Computed values

| Crystal | Space group | Case | Theory | Result | expt. |
|---|---|---|---|---|---|
| Ti3MoCN3 | Amm2, No. 38 | - | PBEsol | lattice parameter a 2.992 Å; b-axis lattice constant 6.004 Å; cell parameter along the c axis 8.519 Å | - |
| W3MoSe7Te | Cm, No. 8 | In substituting for W (In_W) (site 1 of 3), on 1 of 6 sublattice sites | rVV10 | lattice parameter a 27.77 Å; b-axis lattice constant 3.407 Å; cell parameter along the c axis 5.937 Å; average distance from the dopant site to its 6 nearest neighbors 2.800 Å; relative variation of the volume per atom 3.632 % | - |
| HfTi3O8 | P2/m, No. 10 | Cl substituting for O (Cl_O) (site 3 of 4), 6.25% Cl-doped | PBEsol | lattice parameter a 4.773 Å; b-axis lattice constant 3.042 Å; cell parameter along the c axis 9.442 Å; average distance from the dopant site to its 3 nearest neighbors 2.365 Å; relative variation of the volume per atom 5.293 % | - |
| Ge3Si3C2 | P3m1, No. 156 | - | r²SCAN | lattice parameter a 3.544 Å; cell parameter along the c axis 11.85 Å | - |
| HfGe2SiO8 | Pm | - | PBEsol | lattice parameter a 4.465 Å; b-axis lattice constant 2.919 Å; cell parameter along the c axis 8.996 Å; D_calc 6.796 g/cc; mean nearest-neighbour distance 1.870 Å; conventional unit-cell parameter β 90.58 degrees | - |
| SnGe2Sb2Te6 | Cm, No. 8 | Cu substituting for Ge (Cu_Ge) (site 1 of 2), on 1 of 6 sublattice sites | r2SCAN+rVV10 | lattice parameter a 7.317 Å; b-axis lattice constant 4.222 Å; cell parameter along the c axis 21.79 Å; average distance from the dopant site to its 3 nearest neighbors 2.546 Å; relative variation of the volume per atom -0.640 % | - |
| ScInAl2N4 | P3m1, No. 156 | - | PBEsol | lattice parameter a 3.308 Å; cell parameter along the c axis 10.63 Å; D_calc 4.446 g/cc; mean nearest-neighbour distance 1.965 Å; shortest interatomic distance d_min 1.870 Å | - |
| cubic perovskite LaTiO3 | - | - | r²SCAN | lattice parameter a 3.936 Å; D_calc 6.393 g/cc; mean nearest-neighbour distance 2.131 Å; average nearest-neighbor distance around Ti (CN = 6) 1.968 Å | a = 3.92 Å (diffraction) |
| Ga3AlN3As | P3m1 | - | PBE | lattice parameter a 3.348 Å; cell parameter along the c axis 11.50 Å | - |
| CaGe2 | P-3m1, No. 164 | - | PBE | lattice parameter a 4.108 Å; cell parameter along the c axis 4.881 Å | - |
| BiTaN2S | P-6m2 | Pb substituting for Bi, 16.7% Pb | r²SCAN | lattice parameter a 3.598 Å; cell parameter along the c axis 13.99 Å; average distance from the dopant site to its 3 nearest neighbors 2.516 Å; relative variation of the volume per atom 0.326 % | - |
| BaTiGe | P4/nmm, No. 129 | biaxially strained by -1.6% in the (001) plane | PBE | lattice parameter a 4.244 Å; cell parameter along the c axis 10.53 Å | - |
| SiGe5N8 | I-4, No. 82 | Ga substituting for Ge (Ga_Ge) (site 2 of 2), 10% Ga-doped | PBE | lattice parameter a 6.834 Å; cell parameter along the c axis 6.821 Å; average distance from the dopant site to its 4 nearest neighbors 1.907 Å; relative variation of the volume per atom 0.911 % | - |
| Ag5CuSn2 | Pm | - | r²SCAN | lattice parameter a 7.887 Å; b-axis lattice constant 4.683 Å; cell parameter along the c axis 7.910 Å; conventional unit-cell parameter β 97.51 degrees | - |
| ZnGaPS | R3m, No. 160 | - | r²SCAN | lattice parameter a 3.833 Å; cell parameter along the c axis 18.84 Å | - |
| Cd2SSe | P1, No. 1 | As substituting for S (As_S) (site 1 of 3), on 1 of 6 sublattice sites | PBEsol | lattice parameter a 4.221 Å; b-axis lattice constant 7.298 Å; cell parameter along the c axis 11.20 Å; average distance from the dopant site to its 4 nearest neighbors 2.582 Å; relative variation of the volume per atom 0.844 % | - |
| NbVMo2S8 | P-6m2, No. 187 | - | rVV10 | lattice parameter a 3.256 Å; cell parameter along the c axis 24.52 Å | - |
| rhombohedral LaGaO3 | R-3c, No. 167 | Zn substituting for Ga (Zn_Ga), on 1 of 6 sublattice sites | PBE | lattice parameter a 5.617 Å; cell parameter along the c axis 13.46 Å; average distance from the dopant site to its 6 nearest neighbors 2.053 Å; relative variation of the volume per atom 0.681 % | - |
| ZnGeP2 | P-4m2, No. 115 | - | PBEsol | lattice parameter a 3.806 Å; cell parameter along the c axis 5.452 Å | - |
| YScAlN3 | P1 | - | r²SCAN | lattice parameter a 3.184 Å; b-axis lattice constant 5.529 Å; cell parameter along the c axis 8.405 Å | - |
| MgCdSn2O6 | R3, No. 146 | Sb substituting for Sn (Sb_Sn) (site 1 of 2), on 1 of 8 sublattice sites | PBEsol | lattice parameter a 5.414 Å; cell parameter along the c axis 14.45 Å; average distance from the dopant site to its 6 nearest neighbors 2.036 Å; relative variation of the volume per atom 0.784 % | - |
| Zn2SeTe | R3m | As substituting for Se, 1 in 7 | r²SCAN | lattice parameter a 4.151 Å; cell parameter along the c axis 20.49 Å; average distance from the dopant site to its 4 nearest neighbors 2.397 Å; relative variation of the volume per atom -0.483 % | - |
| YLuO3 | P3m1, No. 156 | Hf substituting for Y (Hf_Y), on 1 of 6 sublattice sites | PBE | lattice parameter a 3.613 Å; cell parameter along the c axis 5.794 Å; average distance from the dopant site to its 7 nearest neighbors 2.178 Å; relative variation of the volume per atom -0.930 % | - |
| HfAl3 | C2/m, No. 12 | - | PBEsol | lattice parameter a 5.607 Å; b-axis lattice constant 5.608 Å; cell parameter along the c axis 8.986 Å | - |